monoclinic W₃MoGe₂Si₆ in Pm, no. 6 was studied in PBEsol, where its mean density of states in a window of roughly ±0.4 eV centred on E_F equals 0.159 states/eV per atom.
Mn2Pt3Ni2 in R3m was studied in PBEsol, where its cell volume per atom equals 13.4 A^3/atom.
Ti3Hf3C4 in P3m1 was studied in MACE-MPA-0 (machine-learned potential), where its cell volume per atom equals 14.0 A^3/atom.
tetragonal ZrVCu₂Ga₄ in P4mm, no. 99 was studied in WC, where its mean density of states in a window of roughly ±0.2 eV centred on E_F equals 0.539 states/eV per atom.
Within r²SCAN, tetragonal Pb₂OF₂ in P4₂/nmc, no. 137 is found to have a cell volume per atom of 18.8 A^3/atom. In the lab, Pb2OF2 (P42/nmc) shows a volume of 19.02 Å³/atom (diffraction).
Within LDA, cubic MnCr₄Al in F4̄3m, no. 216 is found to have a mean density of states in a window of roughly ±0.2 eV centred on E_F of 0.922 states/eV per atom, a spin polarization near the Fermi level of 28.96 % and a maximum site-projected spin moment of 1.640 Bohr magnetons.
Within r²SCAN+rVV10, monoclinic InAl₃STe₅ in Cm, no. 8 is found to have a shortest center-to-vertex distance in the In coordination polyhedron of 2.737 Å and a maximum first-shell In–neighbour separation r_max of 2.848 Å.
Within PET-OMat-S (machine-learned potential), trigonal TiTaNbN₃ in P3m1, no. 156 (external pressure of 9 GPa) is found to have a cell volume per atom of 10.2 A^3/atom.
Within r²SCAN, hexagonal MoRuGe in P6̄m2, no. 187 is found to have a cell parameter a of 4.230 Å, a c of 2.813 Å, a calculated density of 10.27 g/cm³ and an average nearest-neighbor distance of 2.566 Å.
Within r²SCAN, Hf3WN6 in Cmc21 is found to have an electron band mass of 0.85 m₀.
Within HSE06, tetragonal Na₂MnSnS₄ in I4̄, no. 82 (same cell size and shape as Na₂MnSnSe₄) (remark: doubtful: the result may have an error that comes from the set-up or the analysis) is found to have a threshold energy for strong absorption (10 per micrometer) of 2.832 eV.
Within SCAN, rhombohedral NaAlSnPbO₆ in R3, no. 146 (remark: doubtful: it includes the strain energy of another functional's geometry) is found to have a ΔH_f of -1.97 eV atom⁻¹.
monoclinic Ag₂VPO₆ in C2/m, no. 12 was studied in GLLB-SC (remark: doubtful), where its electron band mass equals 4.56 m₀.
Within r²SCAN+rVV10, monoclinic C₃H₆WN₂O₆ in P2₁/m, no. 11 is found to have a harmonic mean of the directional hole effective masses of 6.569 m₀.
Within r²SCAN, orthorhombic Ti₂CrCoPt₂Al₂ in Pmmm, no. 47 (+1.5% strain along [100], no Poisson relaxation) (remark: doubtful) is found to have a net magnetic moment μ of 0.13 μB per atom.
orthorhombic TcPt₃O₆ in Cmmm, no. 65 (+3% equibiaxial strain in (010)) was studied in r²SCAN, where its maximum first-shell O–neighbour separation r_max equals 2.579 Å and its relative change in the (010) interplanar spacing equals -2.438 %.
Within r²SCAN, orthorhombic Au₂Pd₃NiIn₂ in Amm2, no. 38 is found to have a ΔH_f of -0.31 eV atom⁻¹.
Within PET-OMat-S+D3(BJ) (machine-learned potential), wurtzite-derived Mg2SbN3 in Cmc21 is found to have a cell volume per atom of 13.5 A^3/atom.
Within HSEsol, tetragonal Mn₂IrRh₂PtAl₂ in P4̄m2, no. 115 is found to have a mean density of states in a window of roughly ±0.2 eV centred on E_F of 0.125 states/eV per atom, a spin polarization near the Fermi level of 18.02 % and a maximum site-projected spin moment of 4.139 Bohr magnetons.
trigonal NaCrSe₂ in P3̄m1, no. 164 (external pressure of 4.5 GPa) was studied in PBEsol+DMFT, where its theoretical bandgap equals 1.24 eV.
Within r²SCAN, orthorhombic LaFeCuAl₅ in Imm2, no. 44 is found to have a maximum first-shell La–neighbour separation r_max of 3.604 Å.
Within PBEsol, CsMnSb in P4/nmm (on the lattice of RbMnSb) (remark: doubtful) is found to have a harmonic mean of the directional hole effective masses of 0.933 m₀.
trigonal Pd₂AuNiSn₄ in P3̄m1, no. 164 was studied in r²SCAN, where its incompressibility equals 111 GPa.
monoclinic TeSO₄ in C2/c, no. 15 was studied in r²SCAN+D3(BJ), where its ΔH_f equals -1.09 eV atom⁻¹.